At the hybrid DFT (HSE06) level, monoclinic In3Ga2P2As3 (space group C2) (at the lattice parameters of In3Ga2P2Sb3) shows a calculated min. direct gap of 0.203 eV.
Experimentally, ZnS (4H, P63mc) at ambient pressure has a band gap of 3.85 eV. At the GW (G0W0 from HSE06) level, 4H-ZnS (under 7.5 GPa pressure) shows a calculated min. direct gap of 4.277 eV.
At the PBE0 level, tetragonal AgCuIn2Te4 (space group I-4) shows a calculated min. direct gap of 1.608 eV.
At the HSE06+D3 level, rhombohedral Sc2CF2 (space group R-3m) (+2.25% equibiaxial strain in (0001), other strain components zero) shows a calculated min. direct gap of 2.555 eV, an E(ε) − E(0) of 12.33 meV per atom and a mean in-plane stress (negative in compression) of 6.699 GPa.
According to DFT (r2SCAN), trigonal CsPbBiF6 (space group P312) has a calculated min. direct gap of 3.915 eV.
According to HSE06+D3(BJ), trigonal Ge2SnS2Se4 (space group P3m1) has a calculated min. direct gap of 1.069 eV and a directionally averaged hole effective mass (harmonic mean) of 0.435 mₑ.
At the DD-r²SCANH level, rhombohedral YScO3 (space group R3c) shows a calculated min. direct gap of 7.282 eV.
According to DD-PBE0+SOC, tetragonal BaCaIn2Al2Te8 (space group P422) ((001) plane strained biaxially by -2%) has a calculated min. direct gap of 1.380 eV.
When LaBS3 (Pna21) is measured, the band gap is 3.18 eV. According to DFT-LDA, LaBS3 (space group C2/m) has a calculated min. direct gap of 1.614 eV.
At the hybrid DFT (HSE06) level, orthorhombic KHg2InSe4 (space group I222) ([100], [010] shear strain component = +3%) shows a calculated min. direct gap of 2.392 eV.
According to hybrid DFT (HSE06), rhombohedral In3Ga2AsP4 (space group R3m) has a calculated min. direct gap of 0.934 eV.
Experiment gives unstrained GeSe2 (P21/c) a band gap of 2.5 eV (crystalline). At the r²SCAN+D3(BJ)-ATM level, tetragonal GeSe2 (space group I-42d) ((110) plane strained biaxially by -1.5%) shows a calculated min. direct gap of 2.259 eV.
At the LAK level, tetragonal AgCuAl2Se4 (space group I-42m) shows a calculated min. direct gap of 1.442 eV.
Experimentally, unstrained ZnO (zinc blende, F-43m) has a band gap of 3.27 eV. At the HSE12 level, ZnO (space group F-43m) (+1.12% shear strain between [001] and [110]) shows a calculated min. direct gap of 2.863 eV.
According to hybrid DFT (HSE06), BaBS3 (space group P1) has a calculated min. direct gap of 2.546 eV.
At the hybrid DFT (HSE06) level, rhombohedral Bi2PbSnO6 (space group R-3) shows a calculated min. direct gap of 2.781 eV.